We ran RS-DDH on ordered Ge0.5Si2.5N4 in F-43m ([111] axis strained by +1.6%, remaining dimensions unchanged) and found that its calculated direct band gap is 5.048 eV.

We ran PBEsol on Sr2ZnO3 in Immm and found that its calculated direct band gap is 2.477 eV.

We ran rVV10 on ordered Ba0.8Ca0.2S in I4/mmm and found that its calculated direct band gap is 2.028 eV.

We ran r2SCAN+D3(BJ) on the scandium copper oxide ScCuO2 in P-421m and found that its calculated direct band gap is 1.146 eV. Experiment gives ScCuO2 (3-layer polytype, R-3m) an optical gap of 3.88 eV (powder, UV-vis absorption spectra).

We ran rVV10 on the titanium platinum sulfide TiPtS4 in P-3m1 (remark: doubtful: the gap is so narrow that the bands may be crossed or inverted) and found that its calculated direct band gap is 0.234 eV.

When In2Ga2S3Se in Cm (+3% biaxial strain in the (100) plane) is calculated with LDA, the calculated direct band gap is 0.220 eV.

We ran HSE06 on trihafnium tetranitride (Hf3N4) in C2/m and found that its calculated direct band gap is 1.938 eV. In experiments on Hf3N4 (I-43d), the band gap is 1.8 eV (at an unstated temperature, by x-ray absorption and emission).

We ran HISS on dimagnesium tricarbide (Mg2C3) in C2/m (-1.5% biaxial strain parallel to (100)) and found that its calculated direct band gap is 3.792 eV, its total energy per atom referenced to zero strain is 2.411 meV atom⁻¹ and its average in-plane normal stress (+ tensile, − compressive) is -2.466 GPa.

We ran HSE06 on beta-CsSiH3 and found that its calculated direct band gap is 3.039 eV.

We ran revPBE0 on Cd2Li2PSb in R3m and found that its calculated direct band gap is 1.060 eV.

When GaAlIn2B2N6 in P1 (3 GPa) is calculated with HSE06, the calculated direct band gap is 3.245 eV.

When ZnGaAlS2O2 in C2 (-2% biaxial strain in the (001) plane) is calculated with HSE06, the calculated direct band gap is 2.786 eV, the total energy per atom referenced to zero strain is 7.318 meV atom⁻¹ and the average in-plane normal stress (+ tensile, − compressive) is -3.618 GPa.